tetragonal AgAu₄ (space group I4/m) by DFT (r2SCAN) → volume 17.5 Å³ per atom
hexagonal Y₂ScGa₆ (space group P6/mmm) by DFT (r2SCAN) → volume 20.1 Å³ per atom
Ba2InTaO6 (space group Fm-3m) by r2SCANh → volume 14.2 Å³ per atom
alpha-Si3N4 (space group P31c) by hybrid DFT (HSE06) → volume 10.4 Å³ per atom; vs expt.: volume 10.49 Å³/atom (diffraction)
hexagonal Ti₃Cr₃BP₂ (space group P6̄2m) by DFT (r2SCAN) → volume 12.3 Å³ per atom
rhombohedral LiPaN₂ (space group R3̄m) by optB86b-vdW → volume 12.5 Å³ per atom
orthorhombic Sr₂AgO₃ (space group Immm) by r2SCAN+rVV10 → volume 15.4 Å³ per atom
tetragonal Ag₂VO₄ (space group I4̄2m) by r2SCAN+rVV10 → volume 14.2 Å³ per atom
orthorhombic ThO(CN₂) (space group Cmcm) by DFT (r2SCAN) → volume 13.1 Å³ per atom
hexagonal Yb₃AuHg₂Cd₃ (space group P6̄2m) by DFT (r2SCAN) → volume 24.1 Å³ per atom
SrIn2C4 (space group P6/mmm) by r2SCAN+rVV10 → volume 18.3 Å³ per atom
NiBe5B2 (space group I4/mcm) by DFT (r2SCAN) → volume 8.2 Å³ per atom
tetragonal Ac₃Th (space group P4/mmm) by DFT (r2SCAN) → volume 41.8 Å³ per atom
orthorhombic LiHgI (space group Cmcm) by r2SCAN+rVV10 → volume 27.3 Å³ per atom
Nb6NiPd (space group Pm-3) by r2SCAN+rVV10 → volume 16.7 Å³ per atom
CaSeO3 (space group P21/m) by optB86b-vdW → volume 13.8 Å³ per atom
monoclinic ThZr₃Se₆ (space group C2/m) by r2SCAN+rVV10 → volume 25.2 Å³ per atom
tetragonal MnI₂ (space group I4̄2d) by r2SCAN+rVV10 → volume 38.2 Å³ per atom
GeS (space group C2/m) by r2SCAN+rVV10 → volume 23.6 Å³ per atom; vs expt.: GeS (Pnma): volume 20.48 Å³/atom (diffraction)
rhombohedral Nb₄C₂PF₂ (space group R3m) by r2SCAN+rVV10 → volume 12.9 Å³ per atom
cubic antiperovskite Ca₃BiN by DFT (PBEsol) → volume 22.8 Å³ per atom; vs expt.: volume 23.36 Å³/atom (diffraction)
monoclinic Hg₂WO₄ (space group C2/c) by r2SCAN+rVV10 → volume 15.9 Å³ per atom
orthorhombic LiSr₂AgSb₂ (space group Pmmn) by DFT (r2SCAN) → volume 28.3 Å³ per atom
tetragonal LuCo₂B₂C (space group I4/mmm) by DFT (r2SCAN) → volume 10.4 Å³ per atom